Calculated properties

3C-SiC in F-43m
functional: PET-OMAD-S (machine-learned potential)
volume: 10.3 Å³/atom
observed: volume = 10.35 Å³/atom (diffraction)

tetragonal HfPbO4 in No. 115
functional: PW91
volume: 12.7 Å³/atom

tetragonal InGa2N3 in No. 119
functional: PBEsol
volume: 12.6 Å³/atom

tetragonal Pb2HfNbO6 in No. 123
functional: PBEsol
volume: 13.5 Å³/atom

hexagonal MgCuO2 in No. 187
functional: r2SCAN+D4
volume: 10.7 Å³/atom

rhombohedral ordered Mg0.75Zn0.25O in No. 166, under biaxial strain of -1.5% in the (10-10) plane
functional: optB88-vdW
volume: 9.6 Å³/atom

rhombohedral NiBr2 in No. 166, under biaxial strain of +2.4% in the (0001) plane
functional: r2SCAN+rVV10
volume: 24.2 Å³/atom
observed: unstrained NiBr2 (R-3m): volume = 24.21 Å³/atom (diffraction)

orthorhombic Ag5CuIn2 in No. 25
functional: PET-OMAD-S (machine-learned potential)
volume: 17.0 Å³/atom

α-PbO2-type ZnF2
functional: r2SCAN
volume: 11.4 Å³/atom
observed: ZnF2 (P42/mnm): volume = 11.55 Å³/atom (diffraction)

tetragonal ordered Sn0.5Si0.5O2 in No. 88
functional: MACE-MPA-0 (machine-learned potential)
volume: 10.1 Å³/atom

orthorhombic WRe3 in No. 51
functional: PBEsol
volume: 15.0 Å³/atom

BiPSeTe2 in R3m
functional: optB88-vdW
volume: 30.0 Å³/atom

tetragonal ordered InAs0.5Sb0.5 in No. 115, under biaxial strain of -1.5% in the (100) plane
functional: PET-OMAD-S+D3(BJ) (machine-learned potential)
volume: 29.8 Å³/atom

TiTaRu2 in P4/mmm, +1% uniaxial strain along [001]
functional: PBE
volume: 15.3 Å³/atom

Ruddlesden–Popper Li2La2Ti3O10
functional: PET-OMAD-S+D3(BJ) (machine-learned potential)
volume: 11.1 Å³/atom

orthorhombic Ru3RhCo2Al6 in No. 65
functional: r2SCAN
volume: 12.6 Å³/atom

Ni4MnGe3 in I4/mmm
functional: SevenNet-0 (machine-learned potential)
volume: 12.4 Å³/atom

Ba3HfTi2O9 in Pmm2, -0.8% biaxial strain in the (001) plane
functional: PBE
volume: 13.7 Å³/atom

Sn2Si3C4Ge in P3m1, -0.75% biaxial strain in the (0001) plane
functional: rev-vdW-DF2
volume: 14.4 Å³/atom

trigonal In2GaAlN4 in No. 156
functional: PET-MAD-S 1.6+D3(BJ) (machine-learned potential)
volume: 13.0 Å³/atom

orthorhombic ordered W0.25Mo0.75Se2 in No. 25, under biaxial strain of -1.5% in the (010) plane
functional: GFN1-xTB (tight binding)
remark: doubtful: it relaxed to a cell whose proportions differ from the given one's by over 8%
volume: 19.2 Å³/atom

SrHfS3 in P3m1
functional: PBEsol
volume: 22.8 Å³/atom

hexagonal Ti3Co3Ge2Si in No. 174
functional: PBEsol
volume: 13.0 Å³/atom

CaTaO3 in Pm-3m
functional: MACE-MPA-0 (machine-learned potential)
volume: 13.0 Å³/atom